DFT results

crystal	symmetry	system	theory	result	measured
InTe	Fm-3m	at 4 GPa	DFT (PBE)	unit-cell parameter a 6.118 Å; mass density 7.033 g/cc; mean NN distance 3.059 Å; shortest In–neighbor distance in the first coordination shell 3.059 Å; distance from In to its farthest first-shell neighbor 3.059 Å; relative volume change -7.859 %	InTe (Fm-3m) at ambient pressure: a = 6.16 Å (diffraction); InTe (tetragonal, I4/mcm) at ambient pressure: density = 6.29 g/cm³
Ag3Cu3Pb2	Pmm2	on the lattice of Ag3Cu3Sn2	PBE+SOC	theoretical band gap 0.00 eV	-